Mo4Ir3Pt [Cmm2] / DFT (PBEsol) / mean atomic volume: 14.6 Å3/atom
TiPdGe [P-62m], +1.2% (0001) biaxial strain / DFT (PBEsol) / mean atomic volume: 15.3 Å3/atom; vs experiment: unstrained TiPdGe (P-62m): volume 15.52 Å³/atom (293 K, diffraction)
MgBe2SeS2 [Cc], +2.4% uniaxial strain along [001], other dimensions held / HSE06 hybrid DFT / theoretical Eg^dir: 4.025 eV / strain energy: 4.112 meV atom⁻¹ / longitudinal stress in uniaxial tension (+) or compression (−): 3.035 GPa
In6GaAlAs8 [R3m], in the unit cell of In6GaAlP8 / HISS+SOC / theoretical Eg^dir: 1.131 eV